Within SCAN, tetragonal GePb₃ [P4̄m2] (remark: doubtful: it includes the strain energy of another functional's geometry) is found to have a heat of formation of 0.18 eV/atom.

Within DFT (PBEsol), hexagonal Co₃Ge₂SiTi₃ [P6̄2m] (+1% (0001) biaxial strain, out-of-plane dimension fixed) is found to have a degree of spin polarisation around EF of 6.98 %, a maximum spin magnetic moment on a single atom of 0.181 Bohr magnetons, an elastic strain energy of 3.031 meV per atom and a direction-averaged in-plane stress σip (positive for tension) of 3.915 GPa.

As measured, unstrained Ni3S4 (Fd-3m) has a volume of 15.10 Å³/atom (diffraction). Within SevenNet-l3i5 (machine-learned potential), cubic trinickel tetrasulfide (Ni₃S₄) [Fd3̄m] (biaxially strained by -0.8% in the (001) plane) is found to have an average volume per atom of 14.8 Å3/atom.

tetragonal Ba₂O₆SbV [P4/mmm] (treated as non-magnetic) was studied in DFT (PBE), where its cell parameter a equals 4.138 Å, its unit cell dimension c equals 8.246 Å, its crystal density equals 6.388 g/cm3 and its nearest-neighbor distance averaged over all atoms equals 2.174 Å.

Pb2ScTaS6 [C2/m] was studied in PBE0, where its computed direct band gap equals 2.154 eV.

Within PET-OMat-S (machine-learned potential), monoclinic B₄CoFe₂Pd [Pm] (remark: without LO-TO splitting) is found to have an ω_max(Γ) of 763 cm-1.

Within PET-MAD-S 1.6+D3(BJ) (machine-learned potential), hexagonal MoS₂Se₂W [P6̄m2] (under uniaxial strain of +1.5% in the [11̄00] direction) is found to have an elastic strain energy of 2.852 meV per atom and an axial stress under uniaxial loading (tensile positive) of 3.057 GPa.

CdS5 [Pmn21] was studied in PBE+D4, where its computed direct band gap equals 0.898 eV.

Within SevenNet-0 (machine-learned potential), NaPO3 [R-3c] (+3% biaxial strain in the (0001) plane, other dimensions held) is found to have an elastic strain energy of 5.516 meV per atom and a direction-averaged in-plane stress σip (positive for tension) of 1.852 GPa.

monoclinic GeHf₂O₈Sn [Cm] was studied in PBE0, where its computed band gap equals 4.95 eV.

Within PBE+U, orthorhombic B₂C₃Gd₄ [Pbam] is found to have a cell parameter a of 6.586 Å, a lattice parameter b of 12.83 Å and a unit cell dimension c of 3.882 Å.

As measured, unstrained LiTi2O4 (Fd-3m) has a volume of 10.55 Å³/atom (diffraction). spinel LiTi2O4 [Fd-3m] (+1.5% biaxial strain in the (001) plane) was studied in DFT (PBEsol), where its average volume per atom equals 10.7 Å3/atom.